Crystal, Space group, System, Theory, Remark, Work function [eV], experiment
Ru2PSb, Pmn21, "(100) surface, 4.7 Å film", PBE, -, 4.6, -
W₂NbS₆, -, atomically thin sheet, r2SCAN+SOC, -, 5.9, -
orthorhombic Cu₂Ni(110), Immm, 10.2 Å thick, PBE, -, 5.0, -
HfTiC2, P4/mmm, "(110) surface, 11.2 Å film", PBEsol, -, 4.3, -
Th2Ag, I4/mcm, "(101) surface, 11.3 Å film", PBEsol, -, 3.4, -
orthorhombic MoW(100), Cmmm, 6.3 Å thick, PBE, -, 3.4, -
iron monoaluminide (FeAl), -, "slab cut parallel to the (110) plane, around 8 Å in thickness", PBE, -, 4.6, -
tetragonal In₂Pd(010), I4/mmm, 9.1 Å thick, r²SCAN, -, 4.4, -
moncheite (platinum ditelluride), -, "(101̄0) face, 14.0 Å thick", PBEsol, -, 4.8, "PtTe2 (1T, P-3m1): work function = 4.65 eV (single crystal, (001) face, ultraviolet photoelectron spectroscopy)"
triclinic CuC₂N₂S₂, P1̄, "atomically thin sheet, number of layers: 1", PBEsol, "not the ground state; doubtful: the run may have ended in a false, metastable or unconverged electronic or spin state", 5.7, -
monoclinic TiHfGeSi₃(100), C2, 8.6 Å thick, optB88-vdW, -, 4.3, -
rhombohedral GeSb₂Se₄, R3m, "atomically thin sheet, 2-layer stack", revTPSS, doubtful, 4.5, -
monoclinic SnTaTe₄, P2/m, "atomically thin sheet, 2-layer stack", PBEsol, -, 5.0, -
trigonal zirconium ditelluride (ZrTe₂), P3̄m1, "atomically thin sheet, 2-layer stack", PBE+D3(BJ), -, 4.9, -
TaMoS4, C2/m, "sheet, 2 layers", r2SCAN+D3(BJ), -, 6.1, -
HfTi3, P4/mmm, "(110) surface, 6.4 Å film", LDA, -, 3.5, -